Computed values

Formula  Space group  observed  Method  Theoretical band gap [eV]
Sn4Se3S5  Cm  SnS1.25Se0.75 (alloy, P-3m1): optical gap 1.71 eV (300 K, piezoreflectance)  DFT-HSE06  1.57